PBE+U gives CuFeMnO4 (Cmcm) a largest on-site spin moment of 4.150 Bohr magnetons.

DFT (PBEsol) gives Pb$_2$ZrRuO$_6$ (No. 123) a formation energy per atom of -1.74 eV per atom.

hybrid DFT (HSE06) predicts that CsCu$_3$S$_2$ (No. 164) has a calculated electronic band gap of 2.23 eV.

PET-OMat-S (machine-learned potential) gives CaBi$_2$Pb (No. 123) an elastic modulus C$_{44}$ of 17.45 GPa, a Poisson's ratio (Voigt–Reuss–Hill average) of 0.384, an aggregate compressional wave velocity V$_P$ of 2.403 km s⁻¹, a polycrystalline shear wave velocity of 1.041 km s⁻¹ and a Debye characteristic temperature from elastic data of 111.2 K.

DFT (PBE) gives LiIrAl$_2$ (No. 225) (constrained to the LiIrGa$_2$ lattice) a D(E) averaged from about 0.2 eV below to about 0.2 eV above E$_F$ of 0.401 states/eV per atom and an average v$_F$ of 7.659 10⁵ m/s.

DFT (r2SCAN) gives VTe$_2$ (No. 205) a crystal density of 6.492 g/cm3, an average distance from each atom to its closest neighbor of 2.817 angstrom, an a of 6.791 angstrom and an avg. NN distance at the V site (6 neighbors) of 2.828 angstrom.

rev-vdW-DF2 gives Ga2SbBr (P-6m2) (remark: doubtful) an atomic volume of 30.0 Å3/atom.

DFT (PBE) gives ordered In$_{0.25}$Sc$_{0.25}$Al$_{0.5}$N (No. 111) (remark: without LO-TO splitting) a highest optical phonon frequency at Γ of 651 1/cm.

MACE-MPA-0 (machine-learned potential) gives Ag$_2$SiTe$_3$ (No. 9) a formation energy per atom of -0.10 eV per atom.

DFT (PBEsol) gives ordered MgS$_{0.25}$Te$_{0.75}$ (No. 115) ((001) biaxial strain, ε = -0.75%) a strain energy per atom of 0.395 meV atom⁻¹ and an average in-plane stress (tensile positive) of -0.251 GPa.

HSE06@PBE predicts that HfSiC2 (P3m1) has a calculated minimum vertical band gap of 1.974 eV.

hybrid DFT (HSE06) predicts that an atomically thin sheet of GeBi$_2$Te$_4$ (under an in-plane biaxial strain of +3%) (remark: doubtful: the step to a band edge, which was taken from another method's bands, may not hold here) has a calculated electronic band gap of 0.34 eV.

rev-vdW-DF2 gives AlB$_2$N$_2$P (No. 156) a D(E) averaged from about 0.2 eV below to about 0.2 eV above E$_F$ of 0.130 states/eV per atom.

hybrid DFT (HSE06) gives Li$_2$ScBiS$_4$ (No. 12) a calculated electronic band gap of 2.47 eV.

DFT (r2SCAN) predicts that Ga$_2$AlN$_3$ (No. 119) has a calculated electronic band gap of 2.93 eV. Experimentally, Ga2AlN3 (alloy, P63mc) has a band gap of 4.09 eV (film, photoluminescence peak).

HSE06@PBE gives an atomically thin sheet of SnS$_2$ a calculated minimum vertical band gap of 2.620 eV.

SCAN gives LaYSc$_2$O$_6$ (No. 6) (remark: doubtful) a hole eff. mass (directional harmonic avg.) of 2.357 m₀.

DFT (PBE) gives MnCoPt (P3m1) a total magnetic moment per atom of 1.79 μ_B/atom.

DFT (LDA) predicts that C40 CrSi$_2$ (remark: without LO-TO splitting) has a highest optical phonon frequency at Γ of 486 1/cm. In the lab, it shows a highest zone-centre phonon of 456 cm⁻¹ (the highest Raman-active mode, at 295 K, by Raman spectroscopy, on a single crystal).

GFN1-xTB (tight binding) predicts that ordered InP$_{0.25}$As$_{0.5}$Sb$_{0.25}$ (No. 38) (ε_[010] = +1.6%, uniaxial) has an atomic volume of 29.2 Å3/atom.

MEAM (force field) predicts that bcc Fe (Im-3m) has an aggregate compressional wave velocity V$_P$ of 6.051 km s⁻¹, a polycrystalline shear wave velocity of 3.316 km s⁻¹ and a Debye characteristic temperature from elastic data of 484.2 K. Experimentally, it has a longitudinal speed of sound of 5950 m/s (298 K, electrolytic iron), a transverse speed of sound of 3.178 km/s (298 K, quasi-isotropic) and a Debye temperature of 467 K (α, bulk).

PBE0 gives Ba2TiSnO6 (Amm2) a calculated electronic band gap of 4.49 eV.

DFT (PBEsol) gives HfNb$_2$WN$_4$ (No. 25) ((001) biaxial strain, ε = +1.5%) a D(E) averaged from about 0.2 eV below to about 0.2 eV above E$_F$ of 0.205 states/eV per atom, a strain energy per atom of 9.414 meV atom⁻¹ and an average in-plane stress (tensile positive) of 9.642 GPa.

MACE-MPA-0 (machine-learned potential) predicts that ZrMoCN (No. 156) has an atomic volume of 11.6 Å3/atom.

TPSS gives an atomically thin sheet of LuNbN$_2$Br$_2$ (constrained to the ScNbN$_2$Br$_2$ lattice) (remark: doubtful) an ionisation energy of 6.62 eV.

GFN1-xTB (tight binding) predicts that α-Si3N4 (P31c) (-1.5% biaxial strain in the (0001) plane) has an atomic volume of 11.2 Å3/atom. In the lab, unstrained Si3N4 (P31c) shows a volume of 10.49 Å³/atom (diffraction).

rSCAN gives Li3Mg5 (P3m1) a calculated electronic band gap of 0.00 eV.

DFT (PBEsol) predicts that ordered Mg$_{0.6}$Zn$_{0.4}$O (No. 12) (ε$_{biax}$ = +1.6% in the (001) plane, all other strains zero) has a calculated minimum vertical band gap of 2.503 eV.

DFT (PBEsol) predicts that BiFeO$_3$ (No. 160) has an a of 5.424 angstrom, a c lattice constant of 6.871 angstrom, a crystal density of 8.901 g/cm3 and an average distance from each atom to its closest neighbor of 1.988 angstrom. When BiFeO3 (R3c) is measured, the density is 8.38 g/cm³ (bulk).

DFT (PBE) predicts that NiCoIn (P63/mmc) (at 8 GPa) has a volumetric strain of -5.179 %.

DFT (PBEsol) predicts that PdPt$_3$Si$_4$ (No. 38) has an atomic volume of 14.3 Å3/atom.

MACE-MPA-0 (machine-learned potential) gives FeCoNi$_2$ (No. 25) (remark: without LO-TO splitting) a highest optical phonon frequency at Γ of 255 1/cm.